First-principles data

At the HSE06@PBE level, a 2D slab of InS [P6_3/mmc] (N = 2 layers) shows a calculated smallest direct gap of 2.159 eV. Experimentally, bulk InS (Pnnm) has a smallest direct gap of 2.44 eV (single crystal, 300 K, optical measurements).
At the PBE+D3(BJ) level, the neutral Te(Bi) defect in a sheet of BiSbTe3 (periodic cell with 20 atoms) shows a work function of 4.76 eV.
According to DFT-LDA, TiGe2O6 [C2] has a calculated band gap of 4.37 eV.
At the GGA-PBE level, the (10-10) surface of HfZrC2 [R-3m] (3.8 Å film) shows an electron affinity of 3.26 eV.